First-principles data

At the DFT-HSE06 level, orthorhombic TaW2MoAs4 (Pmm2, no. 25) (fixed TaW2MoP4 cell) shows a calculated band gap Eg of 0.00 eV.
At the DFT-HSE06 level, RuAl (I41/amd) (on the lattice of RuPt) shows a calculated band gap Eg of 0.00 eV. In the lab, unstrained RuAl (Pm-3m) shows a band gap of 0 eV (metallic, no gap).
According to DFT-HSE06, In3GaN2Sb2 (Cm) has a calculated band gap Eg of 0.00 eV.
At the B3LYP+SOC level, orthorhombic CaN6 (Fddd, no. 70) shows a calculated band gap Eg of 5.07 eV.